First-principles data

formula & space group & case & theory & remark & result & expt. \\
\hline
cristobalite-type boron phosphate & I-4 & +3% equibiaxial strain in (100), other strain components zero & DFT (r2SCAN) & - & hole mass (harmonic mean over directions) 3.829 m_e; energy relative to the unstrained cell 11.13 meV/atom; mean in-plane stress, positive in tension 6.141 GPa & - \\
rock-salt titanium carbide & Fm-3m & uniaxially strained by -1.5% along [111] & DFT-PBE & - & resistivity times mean free path, ρλ (in the basal plane) 25.11 10⁻¹⁶ Ω m²; resistivity times mean free path, ρλ (along c) 20.60 10⁻¹⁶ Ω m²; energy relative to the unstrained cell 2.935 meV/atom; uniaxial stress, positive in tension -6.021 GPa & - \\
3R-copper indium oxide & - & - & DFT-PBEsol & - & lowest optical phonon at the zone centre (negative if imaginary) 125.5 cm⁻¹; mean lattice thermal conductivity at 300 K 26.79 W/(m K); lattice thermal conductivity across the c axis at 300 K 23.43 W/(m K); lattice thermal conductivity along the c axis at 300 K 33.51 W/(m K); mean lattice thermal conductivity at 300 K with a single isotope of each element 27.43 W/(m K) & - \\
LaRu2Si2 & I4/mmm & - & DFT (LDA) & - & density of states within about 0.2 eV of the Fermi level 0.431 states/eV per atom & - \\
MgZn3O4 & Cm & - & DFT-PBE & - & volume 12 Å³ per atom & - \\
Pt & Fm-3m & - & MEAM (force field) & - & volume 15 Å³ per atom & volume 15.09 Å³/atom (diffraction) \\
InAlN2 & I-42d & - & HSE06@PBE & - & computed smallest direct gap 2.504 eV & Al0.5In0.5N (alloy, wurtzite, P63mc): optical gap 2.56 eV (film, sputtered on sapphire, degenerate n-type 10^20-10^21 cm-3, Burstein-Moss shifted) \\
L10 NbIr & - & - & DFT (r2SCAN) & - & bulk modulus 274 GPa & bulk modulus 301 GPa (CuAu type) \\
AlB2-type zirconium diboride & - & - & DFT (r2SCAN) & without LO-TO splitting & highest zone-center phonon frequency 776 cm⁻¹ & - \\
L21 YCu2In & - & - & DFT (LDA) & without LO-TO splitting & highest zone-center phonon frequency 199 cm⁻¹ & - \\
KO3Br & R3m & - & DFT (r2SCAN) & - & lattice constant a 5.957 Å; density 3.303 g/cm³; mean distance to the nearest neighbour 1.915 Å; shortest distance from K to its first shell of neighbours 2.882 Å; longest distance from K to its first shell of neighbours 3.041 Å & a = 6.011, c = 8.152 Å, density 3.24 g/cm³ \\
Y2ScGaN4 & R-3m & - & PET-OMAD-S (machine-learned potential) & without LO-TO splitting & highest zone-center phonon frequency 613 cm⁻¹ & - \\
aluminum thiophosphate & I-4 & - & PET-OMat-S (machine-learned potential) & - & elastic constant C44 20.71 GPa; Poisson's ratio (Hill average) 0.234; longitudinal speed of sound in a polycrystal 4.205 km/s; transverse speed of sound in a polycrystal 2.478 km/s; elastic Debye temperature 284.7 K & - \\
rock-salt barium sulfide & Fm-3m & (110) in-plane biaxial strain of -2.4% & hybrid DFT (HSE06) & - & computed band gap 3.0 eV & unstrained BaS (rock salt, Fm-3m): band gap 3.78 eV (indirect) \\
BeTe & F-43m & - & GLLB-SC & - & mean electron effective mass 0.35 electron masses & - \\
wurtzite zinc sulfide & P6_3mc & (0001) in-plane biaxial strain of +0.75% & DFT-PBEsol & - & shear modulus (Hill average) 33.78 GPa; Young's modulus (Hill average) 88.21 GPa; elastic constant C11 122.6 GPa; elastic constant C12 56.47 GPa; elastic constant C13 44.29 GPa & unstrained ZnS (P63mc): shear modulus 33.3 GPa (single crystal), Young's modulus 87.3 GPa (single crystal), C11 122 GPa (single crystal, ultrasonic), C12 60 GPa (single crystal, ultrasonic), C13 50.9 GPa \\
CaNi2P2 & I4/mmm & in the YNi2P2 lattice & DFT-PBEsol & - & mean distance to the nearest neighbour 2.387 Å; mean distance from the Ca site to its 16 nearest neighbours 2.977 Å & - \\
carbon & R-3m & under 1 GPa & DFT (LDA) & - & volume 9 Å³ per atom & C (Fd-3m) at ambient pressure: volume 5.67 Å³/atom (293 K, diffraction) \\
rutile tin dioxide & - & uniaxially strained by -1% along [001] & DFT-PBEsol & - & energy relative to the unstrained cell 1.204 meV/atom; uniaxial stress, positive in tension -3.068 GPa & - \\
LiBaBi & P6_3/mmc & - & DFT-PBEsol & - & volume 32 Å³ per atom & - \\
MoAlN2 & P3m1 & - & PET-OMat-S (machine-learned potential) & - & elastic constant C44 78.28 GPa; Poisson's ratio (Hill average) 0.345; longitudinal speed of sound in a polycrystal 7.448 km/s; transverse speed of sound in a polycrystal 3.620 km/s; elastic Debye temperature 539.4 K & - \\
HfBe & Cmmm & - & DFT-PBEsol & - & bulk modulus 129 GPa & - \\
vacancy-ordered double perovskite Rb2SnCl6 & Fm-3m & - & GW (G₀W₀@PBE) & - & computed smallest direct gap 5.077 eV & optical gap 4.42 eV (powder, diffuse reflectance) \\
aluminum phosphate & I-4 & under 12 GPa & HSE06@PBE & - & computed band gap 8.2 eV & AlPO4 (phase not stated) at ambient pressure: optical gap 8.1 eV \\